First-principles data

When Ta₂AsP (#187) is calculated with PET-OMat-S (machine-learned potential), the average volume per atom is 16.7 Å3/atom.
When the (100) surface of HgZn2SeTe2 (Imm2) (8.6 Å film) is calculated with HSE06@PBE, the computed smallest valence-to-conduction band gap at the same k-point is 1.941 eV.
When GaCuSTe (#160) is calculated with DFT-PBEsol, the average volume per atom is 22.4 Å3/atom.
We ran DFT-PBEsol on FeB-type NiY and found that its cell parameter a is 7.039 Å, its unit cell dimension b is 4.068 Å, its cell parameter along the c axis is 5.397 Å, its crystal density is 6.344 g cm⁻³, its average nearest-neighbour interatomic distance is 2.658 Å and its minimum nearest-neighbour distance is 2.480 Å. Experimentally, it has a = 7.156, b = 4.124, c = 5.515 Å (diffraction, on the paper's own axes).
When a substitutional silicon impurity at the bismuth site (Si_Bi) in a sheet of BiTeI (doped with 8.33% silicon, biaxially strained in-plane by +0.75%) is calculated with PBE+D3(BJ) (remark: doubtful), the CBM depth below vacuum is 4.81 eV.
We ran SCAN on LaB₆ (#221) (remark: doubtful) and found that its density of states N(E) averaged over approximately E_F ± 0.4 eV is 0.126 states/eV per atom.
When a neutral Ir interstitial in Rb2IrF6 (P-3m1) (27-atom cell) is calculated with DFT-r2SCAN, the total magnetic moment per cell is 4 Bohr magnetons and the largest atomic spin magnetic moment is 0.811 Bohr magnetons.
We ran PET-OMat-S (machine-learned potential) on Au₄V (#87) and found that its E_f is -0.03 eV/atom.
We ran DFT (LDA) on a boron substitutional (B_C) in a sheet of C (doped with 3.12% boron, biaxially strained in-plane by +2%) (remark: doubtful) and found that its work function φ is 5.42 eV.
We ran DFT-PBEsol on Ga₂AlPAs₂ (#1) and found that its E_f is -0.38 eV/atom.
We ran HSE06@PBE on GeSiO4 (Cmmm) and found that its computed energy gap is 4.90 eV.
We ran DFT-PBE on the SiO₂ (010) surface (#33) (14.1 Å thick layer) and found that its ionization energy is 8.01 eV. Measurements on SiO2 (amorphous) find an ionisation energy of 9.4 eV.
We ran revTPSS on the Al₂AsSb (100) surface (#115) (10.6 Å thick layer) (remark: doubtful: it includes the strain energy of another functional's geometry) and found that its surface formation energy is 0.63 J m⁻².
We ran HSE06@PBE on MgRbHBr₂ (#47) and found that its computed widest DOS gap near the Fermi level E_F is 5.183 eV and its computed HOMO-LUMO energy gap ΔE_HL is 5.183 eV.
We ran r2SCAN+D3(BJ)-ATM on a two-dimensional (2D) nanosheet of Ga₂TeSe (#160) (1-layer) and found that its E_f is -0.48 eV/atom.
When Ru (#63) is calculated with DFT-PBE, the density of states N(E) averaged over approximately E_F ± 0.4 eV is 0.816 states/eV per atom.
When the (001) surface of Mo (Im-3m) (9.5 Å film) is calculated with DFT-PBEsol (remark: doubtful: it includes the strain energy of another functional's geometry), the surface formation energy is 3.54 J m⁻². Experimentally, Mo (bcc, Im-3m) has a mean surface energy of 2.2 J/m².
We ran PBE+D3 on rock-salt RbCl (remark: doubtful: it includes the strain energy of another functional's geometry) and found that its E_f is -2.10 eV/atom. In the lab, it shows a formation enthalpy of -430.5 kJ/mol (298 K, thermochemical table).
When the (100) surface of Au3In (Pmmn) (7.1 Å film) is calculated with DFT-PBEsol, the density of states N(E) averaged over approximately E_F ± 0.2 eV is 0.440 states/eV per atom.
We ran DFT-PBE on the ZrHfN₂ (110) surface (#123) (4.6 Å thick layer) and found that its average nearest-neighbour interatomic distance is 2.219 Å, its z_max − z_min of the slab's atomic positions is 2.380 Å and its minimum nearest-neighbour distance is 2.182 Å.
When the B20-type RhGe (001) surface (9.7 Å thick layer) is calculated with DFT-r2SCAN, the work function φ is 4.56 eV.
When the (001) surface of tetragonal BaO2 (I4/mmm) (3.4 Å film) is calculated with DFT-PBEsol, the ionization energy is 4.21 eV.
We ran HSE06@PBE on Cd₂SSe (#156) and found that its computed smallest valence-to-conduction band gap at the same k-point is 1.611 eV.
When CsCl-type AlCo is calculated with DFT-r2SCAN, the average volume per atom is 11.3 Å3/atom.